| compound | space group | system | functional | remark | maximum zone-center phonon frequency (no LO-TO splitting) [cm^-1] | expt. |
|---|---|---|---|---|---|---|
| Ba$_{3}$GeO | Pm-3m | - | PBEsol | without LO-TO splitting | 192 | - |
| RbPbRhF$_{6}$ | F-43m | - | PET-MAD-S 1.6 (machine-learned potential) | without LO-TO splitting | 536 | - |
| In$_{2}$AlS$_{4}$ | I-4 | - | PET-MAD-S 1.6 (machine-learned potential) | without LO-TO splitting | 413 | - |
| hcp Ni | - | -1% equibiaxial strain in (10-10) | MEAM (force field) | without LO-TO splitting | 323 | - |
| CaC$_{2}$ | I4/mmm | +4.5% equibiaxial strain in (001) | PBEsol | without LO-TO splitting | 1867 | unstrained CaC2 (I4/mmm): highest zone-centre phonon = 1864 cm⁻¹ (powder, Raman at room temperature) |
| ordered Cd$_{0.5}$Zn$_{0.5}$Se | P3m1 | -3.6% equibiaxial strain in (0001) | PBEsol+D3 | without LO-TO splitting | 237 | - |
| Ba4SrMgN2Bi2 | Cmmm | - | SevenNet-0 (machine-learned potential) | without LO-TO splitting | 479 | - |
| TaIr$_{3}$ | I4/mmm | - | MACE-MPA-0 (machine-learned potential) | without LO-TO splitting | 172 | - |
| Sr$_{2}$Ta$_{2}$O$_{7}$ | C2/m | - | SevenNet-0 (machine-learned potential) | without LO-TO splitting | 852 | - |
| W$_{2}$HfVN$_{4}$ | R3m | - | SevenNet-l3i5 (machine-learned potential) | doubtful: it relaxed to a cell whose proportions differ from the given one's by over 8%; without LO-TO splitting | 648 | - |
| TiRu$_{2}$Ni$_{3}$Al$_{4}$ | P4mm | - | SevenNet-0 (machine-learned potential) | without LO-TO splitting | 371 | - |
| Ni$_{5}$Al | Pmmn | - | MACE-MPA-0 (machine-learned potential) | without LO-TO splitting | 305 | - |
| Ti$_{3}$Ga$_{2}$ | P4/mbm | - | HSE03 | without LO-TO splitting | 345 | - |
| PbCd2SeTe2 | P3m1 | - | SevenNet-0 (machine-learned potential) | without LO-TO splitting | 146 | - |
| ordered Cs$_{0.25}$Rb$_{0.75}$Na$_{0.5}$Li$_{0.5}$Te | Fmm2 | - | PET-OMat-S (machine-learned potential) | without LO-TO splitting | 247 | - |
| Ta$_{2}$TiBi | Cmcm | - | PET-MAD-S 1.6 (machine-learned potential) | without LO-TO splitting | 229 | - |
| VCrIr6 | P4/mmm | - | PBEsol | without LO-TO splitting | 253 | - |
| ScPd$_{5}$As | P4/mmm | - | PBEsol | without LO-TO splitting | 250 | - |
| Ba$_{4}$Au$_{2}$O | P2$_{1}$/m | - | MACE-MPA-0 (machine-learned potential) | without LO-TO splitting | 265 | - |
| NbCo$_{2}$Pt | P4/mmm | - | SevenNet-0 (machine-learned potential) | without LO-TO splitting | 210 | - |
| BiPTe$_{3}$ | R3m | - | rVV10 | without LO-TO splitting | 217 | - |
| LuSF | R-3m | shear strain of +3.38% between the [0001] and [11-20] directions | r2SCAN | without LO-TO splitting | 476 | - |
| Na5AuCl4 | C2/m | - | PET-OMAD-S+D3(BJ) (machine-learned potential) | without LO-TO splitting | 220 | - |
| ordered In$_{0.8}$Al$_{0.2}$As$_{0.4}$Sb$_{0.6}$ | Imm2 | - | PET-MAD-S 1.6 (machine-learned potential) | without LO-TO splitting | 321 | - |